AuGa in Pnma; r2SCAN+rVV10; computed electronic band gap 0.00 eV [observed: band gap = 0 eV (a metal, no gap)]
MoSSe in P6̄m2; GW (G0W0@PBE) (remark: doubtful); computed electronic band gap 1.06 eV [observed: MoSSe (P3m1): optical gap = 1.78 eV (film, 1 layer, 0 K, photoluminescence of the neutral exciton)]
Ca₃SbPO₈ in R3m; DFT-HSE06; computed electronic band gap 5.10 eV
ZnBi₂SnO₆ (zinc bismuth tin oxide) in R3, +1.5% uniaxial strain along [11-20], other dimensions held; DFT-PBEsol; computed electronic band gap 2.98 eV
In₃GaSe₃S in P3m1, -1.5% biaxial strain in the (0001) plane; HSE06@PBE; computed electronic band gap 1.46 eV
Bi₂Sb₂S₃Te₃ in C2/m; r2SCAN+rVV10; computed electronic band gap 0.31 eV
Mn-Ni-Al-Sn compound MnNiAlSn in F4̄3m, on the lattice of MnNiGaSn; DFT-PBE; computed electronic band gap 0.00 eV
K₂BiCPO₇ in P2₁/m; HSE06@PBE; computed electronic band gap 5.32 eV